DFT (LDA) run on PVO4 (#65), keeping the PNbO4 lattice finished: density of states within about 0.2 eV of the Fermi level = 0.387 states/eV per atom, spin polarisation near the Fermi level = 79.70 %, largest spin moment on one atom = 1.152 μB; vs lab value: unstrained PVO4 (Cmcm): ordered moment = 0.8 μB (for V, 2 K, neutron powder diffraction)
DFT (LDA) run on InGa2BSb4 (#156) finished: volume = 26.5 Å³/atom
hybrid DFT (HSE06) run on MnSnCl6 (R3), +1% biaxial strain in the (0001) plane finished: net magnetic moment = 0.62 μB/atom
DFT (PBE) run on ScMn5Sn2C2 (#139), biaxial ε∥ = -0.75%, (110) plane finished: strain normal to the (110) plane = 0.980 %
DFT (PBE) run on Hf3Zr3Ge2O16 (C2) finished: density = 7.520 g/cm³, mean distance to the nearest neighbour = 1.961 Å, lattice constant a = 11.68 Å, lattice constant b = 5.035 Å, lattice constant c = 10.07 Å, β of the conventional cell = 115.5 °
DFT (PBE) run on Zr2PtNiSi4 (#6) finished: volume = 15.3 Å³/atom
LDA (VWN) run on PtSeTe (P3m1), at 1 GPa finished: density of states at the Fermi level = 0.358 states/eV per atom
MS2 run on CoZrH3 (#63), ferromagnetic order (remark: doubtful) finished: net magnetic moment = 0.29 μB/atom
DFT (PBE) run on Zr5Mn5Si6 (#157) finished: net magnetic moment = 0.54 μB/atom
DFT (PBE) run on InAl3O6 (Cm) (remark: doubtful) finished: hole mass (harmonic mean over directions) = 4.913 m_e
DFT (PBEsol) run on CdF2 (cadmium fluoride) (#136), biaxial ε∥ = -1.2%, (001) plane finished: calculated band gap = 2.73 eV; vs lab value: unstrained CdF2 (cubic fluorite, Fm-3m): band gap = 8.0 eV
PBE+U run on Sr4MnSn3O12 (#123) finished: largest spin moment on one atom = 3.480 μB
DFT (LDA) run on CdTeMoO6, sheet finished: lattice constant a = 5.169 Å, mean distance to the nearest neighbour = 1.842 Å, height between the outermost atoms = 7.620 Å, shortest distance from Mo to its first shell of neighbours = 1.687 Å, longest distance from Mo to its first shell of neighbours = 1.841 Å
WC run on CdI2 (cadmium iodide), two-dimensional structure, both in-plane lattice constants changed by +0.75% finished: electron affinity = 3.76 eV
DFT (PBEsol) run on CdZnTe2 (#160) finished: bulk modulus = 45 GPa
DFT (LDA) run on Mg6S3SeTe2 (P3m1) finished: volume = 25.5 Å³/atom
DFT (LDA) run on Ti3Ta2NbC6 (#156), biaxial ε∥ = +2.4%, (0001) plane finished: calculated band gap = 0.00 eV
PBE0@PBE run on Sn3S5Se (#156), biaxial ε∥ = -0.75%, (0001) plane finished: calculated smallest direct gap = 2.691 eV
DFT (PBEsol) run on YZnGaO4 (#160), biaxial ε∥ = +1.6%, (10-10) plane finished: mean electron effective mass = 0.33 m_e
DFT (r2SCAN) run on Pt4B3 (#15) (remark: doubtful: it includes the strain energy of another functional's geometry) finished: formation energy = -0.06 eV/atom
PW91 run on HfV3O8 (P-4m2) finished: net magnetic moment = 0.25 μB/atom
DFT (r2SCAN) run on LiH2OCl (#63), biaxial ε∥ = -0.75%, (100) plane (remark: without LO-TO splitting) finished: highest zone-center phonon frequency = 3515 cm-1
GFN1-xTB (tight binding) run on cubic aluminum phosphide finished: shear modulus (Hill average) = 37.87 GPa, Young's modulus (Hill average) = 96.11 GPa, elastic constant C11 = 102.6 GPa, elastic constant C12 = 52.68 GPa, elastic constant C44 = 50.12 GPa, Poisson's ratio (Hill average) = 0.269
MACE-MPA-0 (machine-learned potential) run on VTiSi2 (#11) finished: volume = 13.8 Å³/atom